In3GaAsSb3 (R3m), -0.8% biaxial strain in the (10-10) plane
functional: AM05
computed E$_{gap}$: 0.00 eV

Sr3Pd (P6322)
functional: PBEsol
computed E$_{gap}$: 0.00 eV

rhombohedral NaYIn$_{2}$I$_{6}$ (R3)
functional: DD-PBE0
computed E$_{gap}$: 3.51 eV

alpha-nickel monosulfide, -2.25% biaxial strain in the (0001) plane
functional: rSCAN
computed E$_{gap}$: 0.00 eV
expt.: unstrained NiS (hexagonal NiAs-type, low-temperature phase, P63/mmc): band gap 0.15 eV (single crystal, optical reflectivity)

monoclinic LiSeAsS (Cm), +0.5% biaxial strain in the (100) plane
functional: HSE06
computed E$_{gap}$: 0.91 eV

orthorhombic Ta$_{2}$Ni$_{3}$PdAu$_{2}$ (C222)
functional: HISS
computed E$_{gap}$: 0.00 eV

tetragonal VRhPd$_{6}$ (P4/mmm)
functional: r2SCAN
computed E$_{gap}$: 0.00 eV

tetragonal NiCoSi (P4/nmm), on the lattice of RuCoSi
functional: PBEsol+DMFT
computed E$_{gap}$: 0.00 eV

rhombohedral SiZr$_{3}$SnO$_{10}$ (R3m)
functional: HSE06
computed E$_{gap}$: 3.21 eV

Pb2ZrSnO6 (P4mm), on the lattice of Pb2ZrTiO6
functional: PBEsol
computed E$_{gap}$: 2.31 eV

monoclinic Li$_{7}$Mg$_{5}$Ni$_{4}$Ag$_{2}$ (Cm), +1% biaxial strain in the (001) plane
functional: HSE06
computed E$_{gap}$: 0.00 eV

rhombohedral Ti$_{3}$MoC$_{3}$N (R3m), -2.25% biaxial strain in the (10-10) plane, other dimensions held
functional: HSE06
computed E$_{gap}$: 0.00 eV

trigonal YSc$_{4}$InN$_{6}$ (P3m1)
functional: r2SCAN
computed E$_{gap}$: 0.78 eV

LaCoAl4 (Cmcm)
functional: SG4
computed E$_{gap}$: 0.00 eV

beta-trilithium phosphate, -3% uniaxial strain along [100], other dimensions held
functional: evGW@r2SCAN
computed E$_{gap}$: 10.38 eV
expt.: unstrained Li3PO4 (γ, Pnma): band gap 8.0 eV (single crystal)

Hf2WSe3Te3 (P3m1)
functional: HSE03
computed E$_{gap}$: 0.00 eV